We ran r2SCAN+U on SrAg₃Co₄O₁₂ (Im3̄, no. 204) and found that its lightness (L*) is 67, its CIE 1976 a* coordinate is -4, its colour coordinate b* is 4 and its colour coordinate C* (CIELAB) is 6.
We ran r2SCAN+rVV10 on CsBa2Br5 (P21/c) and found that its mean atomic volume is 36.7 Å³ per atom. In experiments on it, the volume is 37.36 Å³/atom (diffraction).
We ran r²SCAN on ScGa₃Al₂ (Cmmm, no. 65) and found that its average Bader volume of Sc is 11.5 Å3, its average Bader volume of Ga is 20.1 Å3 and its average Bader volume of Al is 14.5 Å3.
When CdS (P4₂/mnm, no. 136) is calculated with r2SCAN+rVV10, the formation enthalpy is -0.74 eV atom⁻¹. In experiments on CdS (hexagonal, P63mc), the formation enthalpy is -161.9 kJ/mol, or -0.839 eV/atom.
We ran r²SCAN on Y₃Ni₂In₄ (P6̄, no. 174) and found that its intraband plasma frequency is 3.04 eV, its rms Fermi velocity ⟨v_F²⟩^(1/2) is 4.75 ×10⁵ m/s, its ρλ is 26.1 ×10⁻¹⁶ Ω m², its minimum plasma frequency is 1.60 eV, its Drude plasma energy (maximum over directions) is 4.76 eV and its ρ × λ (best axis) is 11.1 ×10⁻¹⁶ Ω m².
When Sc₄ZnGa₃ (R3̄m, no. 166) is calculated with r²SCAN, the 4p orbital population per Ga atom (occupied states) is 2.6 and the Ga 4p-band center vs. EF (occupied states) is -2.52 eV.
We ran r2SCAN+rVV10 on Y8Si3Te3S (R-3m) and found that its imaginary dielectric function ε2 (interband only) at 3 eV is 7.5 and its imaginary dielectric function ε2 (interband only) at 5 eV is 7.7.
We ran r²SCAN on CsH₃P₂O₇·H₂O (P1̄, no. 2) and found that its elastic constant C45 is 0.5 GPa, its elastic constant C46 is -1.1 GPa and its elastic constant C56 is -1.0 GPa.